Simulation summary

RbCdCl2Br [P4/mmm], keeping the CsCdCl2Br lattice | DFT-r2SCAN | elastic stiffness constant C33: 55.27 GPa | elastic stiffness constant C44: 10.76 GPa | Hill-averaged Poisson ratio: 0.297 | polycrystalline P-wave velocity: 3.594 km s⁻¹ | transverse elastic wave velocity in the polycrystal: 1.929 km s⁻¹ | Debye temperature from elastic constants: 204.7 K
Mn2B [I4/mcm], +3% biaxial strain in (001), no Poisson relaxation | DFT-r2SCAN | N(E) within ~0.2 eV of E_F: 0.828 states/eV per atom | energy relative to the unstrained structure: 35.78 meV atom⁻¹ | average in-plane stress (tensile positive): 21.37 GPa
MgCdIn4Se8 [R3m] | DFT-PBEsol | calculated electronic band gap: 0.00 eV
Fe3Pd4 [C2/m] | DFT-PBEsol | N(E) within ~0.2 eV of E_F: 0.860 states/eV per atom | spin polarization near E_F: -65.13 % | modulus of rigidity (Hill average): 53.18 GPa | aggregate Young's modulus Y (VRH): 146.1 GPa | largest local magnetic moment (spin contribution): 2.953 μB | Hill-averaged Poisson ratio: 0.373
MnCo2Ga3 [P4/mmm] | MS1 | magnetization M: 0.50 μB per atom
Mg2InVO6 [R3] | DFT-r2SCAN | m_e*: 1.32 m_e
N [P6_3/mmc], (0001) biaxial strain, ε = -1% | DD-r2SCANH | calculated electronic band gap: 14.43 eV [expt.: N2 (Pa-3): optical gap 8.5 eV (film, 6 K, VUV absorption)]
La6IrO12 [R-3], (0001) biaxial strain, ε = +1% | DFT-PBEsol | magnetization M: 0.16 μB per atom
SrMgAg2In2 [P-3m1] | BLYP (remark: doubtful: it includes the strain energy of another functional's geometry) | E_f: -0.29 eV atom⁻¹
TiTa2CrN4 [R3m] | DFT (LDA) (remark: doubtful: it includes the strain energy of another functional's geometry) | E_f: -1.64 eV atom⁻¹
BiO2 [C2/c] | DFT-HSE06 | calculated electronic band gap: 2.28 eV [expt.: optical gap 2.0 eV (at an unstated temperature)]
ScPd6Si2 [P-62m] | DFT-HSE06 | N(E) within ~0.2 eV of E_F: 0.166 states/eV per atom